DFT results

compound  space group  system  observed  method  remark  result
delafossite AgScO2  R-3m  -  -  B3LYP  -  computed smallest direct gap 4.572 eV; Voigt–Reuss–Hill shear modulus 43.98 GPa; isotropic Young's modulus in the Voigt–Reuss–Hill (VRH) scheme 118.2 GPa; C11 207.7 GPa; C12 63.77 GPa; C13 71.84 GPa
rhodium nickel silicide (Rh4NiSi2)  R-3m, rhombohedral  -  -  DFT (PBEsol)  -  DOS within ~0.2 eV of EF 0.753 states/eV per atom; Voigt–Reuss–Hill shear modulus 94.32 GPa; isotropic Young's modulus in the Voigt–Reuss–Hill (VRH) scheme 250.2 GPa; C11 363.6 GPa; C12 199.3 GPa; C13 165.6 GPa
Cs3TeO3F3  R3, rhombohedral  -  -  r²SCAN0  -  computed electronic band gap 5.86 eV
scandium iron chromium oxide (ScFeCr2O6)  R3, rhombohedral  -  -  PBEsol+DMFT  not the ground state  maximum long-time d-shell magnetic moment in the paramagnetic phase 4.743 μ_B; maximum instantaneous local moment of a d shell 4.768 μ_B
Rh4AuMg3  P4/mmm  -  -  PBEsol+DMFT  -  maximum long-time d-shell magnetic moment in the paramagnetic phase 0.153 μ_B; maximum instantaneous local moment of a d shell 1.079 μ_B; mass enhancement m*/m 1.248
Mo4Co3Pt3 intermetallic  P3m1, trigonal  -  -  DFT (r2SCAN)  -  DOS within ~0.2 eV of EF 0.801 states/eV per atom; degree of spin polarisation around EF -20.34 %; largest single-site spin moment (m_max) 2.088 μ_B
Hf3TiRh4Si4  Pm  -  -  PET-OMat-S (machine-learned potential)  -  average volume per atom 15.6 Å³/atom
FePt4Zn intermetallic  P4/mmm, tetragonal  -3% biaxial strain in the (001) plane  -  DFT (PBEsol)  -  DOS within ~0.2 eV of EF 0.616 states/eV per atom; degree of spin polarisation around EF -12.02 %; largest single-site spin moment (m_max) 2.873 μ_B; element-resolved orbital moment for the most magnetic element 0.065 μ_B; ΔE vs. the undeformed cell 28.34 meV per atom; mean in-plane normal stress in the tension-positive convention -11.48 GPa
Ag7Al  Fm-3m  -  -  PET-OMAD-S (machine-learned potential)  -  average volume per atom 16.4 Å³/atom
RhAl5  P-3m1  -  -  MS-PBEl  -  average volume per atom 15.7 Å³/atom
SnBrI  Pnma, orthorhombic  -  -  r²SCAN+rVV10  -  length of lattice vector a 8.861 Å; length of lattice vector b 4.368 Å; unit-cell edge length c 10.61 Å; crystallographic density Dx 5.264 g/cm³; mean nearest-neighbour distance 2.868 Å; d_min(I–first shell) 3.071 Å
CCl3F3Si  C2/m, monoclinic  -  -  DSH  -  computed smallest direct gap 10.94 eV
Ti3PtS4Te4  P2/m  on the lattice of Hf3PtS4Te4  -  vdW-DF-cx  -  DOS within ~0.4 eV of EF 0.457 states/eV per atom
Fe5CoZn2 intermetallic  Pbam, orthorhombic  -  -  DFT (r2SCAN)  -  DOS within ~0.4 eV of EF 0.519 states/eV per atom; largest single-site spin moment (m_max) 2.728 μ_B
PtPd7 intermetallic  Cmmm, orthorhombic  -  -  DFT (r2SCAN)  -  longest Pd bond length in the first coordination shell 2.773 Å
β-acetonitrile (C2H3N)  Cmc21  at 6 GPa  C2H3N (Cmc21) at ambient pressure: volume = 10.74 Å³/atom (206 K, diffraction)  HSE06+D3  -  average volume per atom 7.7 Å³/atom
LuAgOSe  P4/nmm, tetragonal  -  -  DFT (r2SCAN)  -  average volume per atom 17.8 Å³/atom
MoAu5 intermetallic  Cmmm, orthorhombic  -  -  PBEsol+SOC  not the ground state  magnetic moment 0.34 Bohr magnetons per atom
PdZn2Al  P63/mmc  -  -  PET-OMat-S (machine-learned potential)  -  lowest zone-center optical phonon frequency (negative if imaginary) 51.57 cm-1
BaSrNb4O12 (SBN50)  P2/m, monoclinic  -  -  SevenNet-l3i5 (machine-learned potential)  -  formation energy per atom -2.75 eV/atom
Mo2Ni3Au3  Pmmn  -  -  EAM (force field)  doubtful: it relaxed to a cell whose proportions differ from the given one's by over 8%  average volume per atom 14.9 Å³/atom
NaMg4PAs2  P4/mmm, tetragonal  -  -  DFT (r2SCAN)  doubtful  hole conductivity effective mass (directional harmonic mean) 0.527 m₀
GaAl3SbAs3  P3m1, trigonal  -  -  SCAN0  -  computed smallest direct gap 1.484 eV
CdV2O6 (cadmium metavanadate)  Amm2, orthorhombic  -  -  DFT (PBEsol)  -  Voigt–Reuss–Hill shear modulus 10.05 GPa; isotropic Young's modulus in the Voigt–Reuss–Hill (VRH) scheme 28.56 GPa; Voigt-Reuss-Hill Poisson ratio ν_VRH 0.421; longitudinal wave speed cL in a polycrystal 4.675 km/s; shear sound speed (polycrystalline) 1.731 km/s